[PBEsol] Ga3Al2As2Sb3 (space group Cm), (010) surface, 8.4 Å film: ionisation energy = 4.9 eV
[PBE] rock-salt lead selenide, (110) surface plane, slab thickness = 8.8 Å: ionisation energy = 4.7 eV
[PBE] InAgTe₂ (space group #113), (100) surface plane, slab thickness = 14.7 Å: ionisation energy = 5.1 eV
[PBEsol] Ge₅Si (space group #44), (010) surface plane, slab thickness 6.0 Å, H-passivated: ionisation energy = 4.7 eV
[HSE06@PBE] Ge₂N₂O (space group #36), (110) surface plane, slab thickness = 19.7 Å: ionisation energy = 7.6 eV
[PBE+D3(BJ)] Ga₄N₃Cl₃ (space group #8), nanosheet, layer count 2 (remark: doubtful): ionisation energy = 6.7 eV
[rev-vdW-DF2] 3R-tungsten disulfide, nanosheet, 1L: ionisation energy = 5.9 eV; vs observed: WS2 (R3m): ionisation energy = 5.74 eV (film, 1 layer)
[PBEsol] GaAl₂Sb₃ (space group #156), (112̄0) surface plane, slab thickness = 4.4 Å: ionisation energy = 5.0 eV
[PBEsol] ordered Sc₀.₅Ga₀.₅N (space group #227), (001) surface plane, slab thickness = 6.5 Å: ionisation energy = 4.3 eV
[HSE06@PBE] hexagonal cadmium telluride, (112̄0) surface plane, slab thickness = 4.7 Å: ionisation energy = 6.0 eV; vs observed: CdTe (F-43m): ionisation energy = 5.72 eV
[PBE+D3(BJ)] Al₃In₂GaSe₆, nanosheet (remark: doubtful): ionisation energy = 5.5 eV
[LAK] ordered GeS₀.₅Se₀.₅ (space group #26), nanosheet, layer count 4 (remark: doubtful): ionisation energy = 4.6 eV; vs observed: GeS0.5Se0.5 (alloy, Pnma): ionisation energy = 5.6 eV (XPS)
[SCAN] GeSi₂ (space group #164), (112̄0) surface plane, slab thickness 3.9 Å, H-passivated: ionisation energy = 5.2 eV
[PBEsol] aluminum tantalate (space group #60), (010) surface plane, slab thickness = 5.6 Å: ionisation energy = 7.6 eV
[HSE06@PBE] Hf2P2S (space group P-3m1), (10-11) surface, 6.2 Å film: ionisation energy = 3.9 eV
[AM05] In2NAs (space group P3m1), (11-20) surface, 3.9 Å film: ionisation energy = 5.0 eV
[PBE] scandium nitride, film with its surfaces parallel to the (001) planes, slab thickness of about 9 Å: ionisation energy = 3.5 eV
[PBE+D3(BJ)] hexagonal InGaO3 (space group P63/mmc), (10-10) surface, 8.6 Å film: ionisation energy = 6.0 eV
[r2SCAN+D3(BJ)] In2SeS (space group P63mc), sheet, 2 layers (remark: doubtful): ionisation energy = 6.3 eV
[PBE] InAu₂BiSb₂ (space group #160), (112̄0) surface plane, slab thickness = 4.6 Å: ionisation energy = 4.5 eV
[PBE0@PBE] BeCdSSe (space group #160), (112̄0) surface plane, slab thickness = 5.8 Å: ionisation energy = 7.0 eV
[PBEsol] Mg₂Sn₃O₈ (space group #12), (100) surface plane, slab thickness = 9.9 Å: ionisation energy = 6.5 eV
[PBE] Sn2F3I (space group Cmcm), (110) surface, 12.2 Å film: ionisation energy = 5.3 eV
[LDA] CuPt-ordered In₀.₅Ga₀.₅Sb (space group #160), (112̄0) surface plane, slab thickness = 4.5 Å: ionisation energy = 5.0 eV